Simulation summary

crystal & symmetry & case & theory & remark & result & measured \\
\hline
TiTaAl2 & Amm2 & -1% biaxial strain in the (010) plane & PBEsol & - & largest Al–ligand distance in the first coordination shell 2.868 Å; strain component in the direction normal to (010) 0.561 % & - \\
WTa3O8 & Cmmm & +2% biaxial strain in the (001) plane & PET-OMat-S (machine-learned potential) & - & mean atomic volume 12.5 Å³ per atom & - \\
Sc3InN4 & Cmmm & +1% uniaxial strain along [001] & PBE & - & electron effective mass m* 0.31 m₀ & - \\
Sn$_{2}$GeSe$_{3}$ & P$\bar{3}$m1, trigonal & -2.25% biaxial strain in the (0001) plane, other dimensions held & PBE & - & nearest-neighbor distance averaged over all atoms 2.899 Å; shortest Ge nearest-neighbour distance 2.829 Å; largest Ge–ligand distance in the first coordination shell 2.829 Å & - \\
Hf$_{3}$TiNb$_{2}$N$_{6}$ & P$\bar{3}$m1, trigonal & - & PBEsol & - & near-Fermi-level density of states (DOS, window half-width ≈ 0.4 eV) 0.367 states/eV per atom & - \\
Li2CuAlAs2 & R3m & at 2.5 GPa & PBEsol & - & mean atomic volume 16.0 Å³ per atom & - \\
CoCu$_{3}$ & Cmmm, orthorhombic & - & MEAM (force field) & without LO-TO splitting & maximum zone-center phonon frequency (no LO-TO splitting) 232 cm^-1 & - \\
Ba$_{2}$LaNbO$_{6}$ & Fm$\bar{3}$m, cubic & - & MACE-MPA-0 (machine-learned potential) & - & heat of formation -3.11 eV atom⁻¹ & - \\
ZrTiO4 & Cmmm & +2% biaxial strain in the (001) plane, other dimensions held & r2SCAN & doubtful & electron effective mass m* 0.97 m₀ & - \\
SiCO$_{4}$ & P2$_{1}$, monoclinic & +2.4% biaxial strain in the (001) plane & HSE06@PBE & - & calculated E$_{g}$ (direct) 8.289 eV & - \\
HfSSe & P6$_{3}$mc, hexagonal & - & PBE+D3(BJ) & - & crystal density 6.904 g/cm3; nearest-neighbor distance averaged over all atoms 2.579 Å; length of lattice vector a 3.660 Å; mean bond length between the Hf site and its 6 nearest neighbours 2.602 Å & - \\
ZrTiN$_{2}$ & P4/mmm, tetragonal & +1% biaxial strain in the (110) plane, other dimensions held & PBE & - & near-Fermi-level density of states (DOS, window half-width ≈ 0.2 eV) 0.421 states/eV per atom; avg. Fermi velocity v$_{F}$ 7.247 10⁵ m/s; strain-induced change in total energy 4.429 meV/atom; average in-plane stress (tensile positive) 6.197 GPa & - \\
CrP & P63/mmc & started as NiAs type & PBE & - & mean atomic volume 12.3 Å³ per atom & CrP (Pnma): volume 12.47 Å³/atom (diffraction) \\
Sn3Si5 & Cmm2 & +2% uniaxial strain along [100] & PBEsol & - & mean atomic volume 25.1 Å³ per atom & - \\
HfNbN$_{2}$ & Cm, monoclinic & - & r2SCAN & - & near-Fermi-level density of states (DOS, window half-width ≈ 0.4 eV) 0.321 states/eV per atom & - \\
CaSrTi$_{2}$O$_{6}$ & P4mm, tetragonal & +3% biaxial strain in the (001) plane & PBE & doubtful & electron effective mass m* 0.64 m₀ & - \\
AuCu5Sn6 & C2/m & - & PET-OMat-S (machine-learned potential) & - & mean atomic volume 20.2 Å³ per atom & - \\
delafossite-type CuTaN$_{2}$ & - & -2.4% biaxial strain in the (0001) plane & r2SCAN & - & length of lattice vector a 3.067 Å; unit-cell parameter c 17.64 Å; crystal density 9.444 g/cm3; nearest-neighbor distance averaged over all atoms 1.909 Å; shortest N nearest-neighbour distance 1.852 Å; largest N–ligand distance in the first coordination shell 1.852 Å & unstrained CuTaN2 (R-3m): a = 3.136, c = 17.438 Å (powder) \\
CaTlScN2 & R3m & - & PBEsol & - & directionally averaged hole effective mass (harmonic mean) 1.940 m₀ & - \\
YGaN$_{2}$ & P$\bar{4}$m2, tetragonal & - & LDA & - & mean atomic volume 14.2 Å³ per atom & - \\
HfN & P-6m2 & - & PBEsol & - & crystal density 13.63 g/cm3; nearest-neighbor distance averaged over all atoms 2.282 Å; length of lattice vector a 3.066 Å; unit-cell parameter c 2.879 Å; smallest separation between any hafnium atom and another atom 2.282 Å & HfN (Fm-3m): density 13.8 g/cm³ \\
PtCoO$_{2}$ delafossite & - & -1.5% biaxial strain in the (0001) plane & optB88-vdW & doubtful & near-Fermi-level density of states (DOS, window half-width ≈ 0.2 eV) 0.200 states/eV per atom & - \\
4H-Ge & P63/mmc & -4.5% biaxial strain in the (0001) plane & PBEsol & - & lowest zone-center optical phonon frequency (negative if imaginary) 44.18 cm^-1 & - \\
KLiNb$_{2}$O$_{6}$ & R3m, rhombohedral & R3m order with 70% unlike pairs & PBE & - & directionally averaged hole effective mass (harmonic mean) 2.222 m₀; highest Γ-point phonon frequency of the simulation cell 894.8 cm^-1; total energy with respect to the R3-ordered phase 189.8 meV/atom & - \\
CsCdBr3 & P63/mmc & -1% uniaxial strain along [11-20] & PBE & - & ⟨ε$_{⊥}$⟩ 0.226 % & - \\
TiWAs$_{2}$ & Imm2, orthorhombic & - & HSEsol & - & calculated electronic band gap 0.00 eV & - \\
NiCl$_{2}$ & - & two-dimensional crystal, -1.2% biaxial strain in its plane & PET-OMat-S (machine-learned potential) & without LO-TO splitting & maximum zone-center phonon frequency (no LO-TO splitting) 268 cm^-1 & - \\
TlAlPAs & P3m1, trigonal & - & PBE+D3 & doubtful: it includes the strain energy of another functional's geometry & heat of formation -0.12 eV atom⁻¹ & - \\
monoclinic Ge2 Si2 Ta1 Zr1 & C2 & - & PBE & - & near-Fermi-level density of states (DOS, window half-width ≈ 0.2 eV) 0.278 states/eV per atom & - \\
Ge3Si7 & R3m & -1% biaxial strain in the (0001) plane & PBEsol & - & mean atomic volume 20.5 Å³ per atom & - \\
GaGe$_{2}$SbTe$_{5}$ & P3m1, trigonal & - & r2SCAN & - & near-Fermi-level density of states (DOS, window half-width ≈ 0.2 eV) 0.260 states/eV per atom & - \\
PdNi3Sn4 & Pm & +3% biaxial strain in the (100) plane, other dimensions held & PBEsol & - & near-Fermi-level density of states (DOS, window half-width ≈ 0.2 eV) 0.334 states/eV per atom; average in-plane stress (tensile positive) 5.750 GPa & - \\